First-principles data

1. Mg₃Cu₂In (P4/mmm): DFT-HSE06 density of states within about 0.2 eV of the Fermi level 0.273 states/eV per atom
2. SrAg2PbS4 (I-42m), -1.5% uniaxial strain along [100]: TM density of states within about 0.2 eV of the Fermi level 0.553 states/eV per atom
3. HfNbZnIn (P4mm): DFT-PBEsol density of states within about 0.2 eV of the Fermi level 0.599 states/eV per atom, mean Fermi velocity 3.855 10⁵ m/s, shear modulus (Hill average) 59.66 GPa, Young's modulus (Hill average) 155.3 GPa, elastic constant C11 210.2 GPa, elastic constant C12 96.51 GPa
4. Y3PdAg2 (P4/mmm), at 1 GPa: DFT-HSE06 density of states within about 0.2 eV of the Fermi level 0.640 states/eV per atom
5. CaNiSi₂ (R3̄m): DFT-HSE06 density of states within about 0.2 eV of the Fermi level 0.231 states/eV per atom, mean Fermi velocity 8.459 10⁵ m/s, shear modulus (Hill average) 51.86 GPa, Young's modulus (Hill average) 130.4 GPa, elastic constant C11 212.3 GPa, elastic constant C12 82.67 GPa
6. Fr2RhF5 (P4/mmm), -1% biaxial strain in the (001) plane: DFT (LDA) density of states within about 0.2 eV of the Fermi level 0.823 states/eV per atom, spin polarisation near the Fermi level -35.25 %, largest spin moment on one atom 0.231 μB
7. Zr₄W (I4/m): DFT-PBEsol density of states within about 0.2 eV of the Fermi level 1.227 states/eV per atom, shear modulus (Hill average) 41.65 GPa, Young's modulus (Hill average) 110.5 GPa, elastic constant C11 154.8 GPa, elastic constant C12 79.73 GPa, elastic constant C13 73.74 GPa
8. rock-salt ZnS: DFT (LDA) density of states within about 0.2 eV of the Fermi level 0.232 states/eV per atom, mean Fermi velocity 4.120 10⁵ m/s
9. ordered Hf₀.₇₅Zr₀.₂₅ (Pmm2), constrained to the Sc₃Zr lattice: TPSS density of states within about 0.2 eV of the Fermi level 0.872 states/eV per atom, mean Fermi velocity 3.378 10⁵ m/s
10. Ca₂RuIrGaSi (Pmm2): DFT-r2SCAN density of states within about 0.2 eV of the Fermi level 0.269 states/eV per atom
11. Cu2Co2PtNi (P4/mmm): DFT-r2SCAN density of states within about 0.2 eV of the Fermi level 0.709 states/eV per atom, spin polarisation near the Fermi level -50.87 %, largest spin moment on one atom 2.046 μB
12. Y₂NiPtC (P4/mmm): DFT-r2SCAN density of states within about 0.2 eV of the Fermi level 0.435 states/eV per atom, Drude plasma energy (mean over directions) 4.249 eV, Drude plasma energy (in the basal plane) 3.622 eV, Drude plasma energy (along c) 5.284 eV, resistivity times mean free path, ρλ (mean over directions) 14.29 10⁻¹⁶ Ω m², resistivity times mean free path, ρλ (in the basal plane) 20.61 10⁻¹⁶ Ω m²
13. HfTiRuZn (I4/mmm): HISS density of states within about 0.2 eV of the Fermi level 0.208 states/eV per atom, shear modulus (Hill average) 95.52 GPa, Young's modulus (Hill average) 241.5 GPa, elastic constant C11 325.8 GPa, elastic constant C12 98.46 GPa, elastic constant C13 119.9 GPa
14. LaScCu₂ (Fm3̄m): DFT-r2SCAN density of states within about 0.2 eV of the Fermi level 0.758 states/eV per atom, Drude plasma energy (mean over directions) 4.649 eV, resistivity times mean free path, ρλ (mean over directions) 11.34 10⁻¹⁶ Ω m²
15. Cu3Au-type Mn₃Ge, -2% (001) biaxial strain: optB86b-vdW density of states within about 0.2 eV of the Fermi level 1.121 states/eV per atom, mean Fermi velocity 1.916 10⁵ m/s, spin polarisation near the Fermi level 52.92 %, largest spin moment on one atom 1.707 μB, energy relative to the unstrained cell 4.055 meV/atom, mean in-plane stress, positive in tension -3.319 GPa [observed: unstrained Mn3Ge (Pm-3m): ordered moment = 0.87 μB (powder, for Mn, saturation magnetisation per Mn)]
16. Mg₃Hf₄Zr₂ (P1̄): DFT-PBEsol density of states within about 0.2 eV of the Fermi level 0.596 states/eV per atom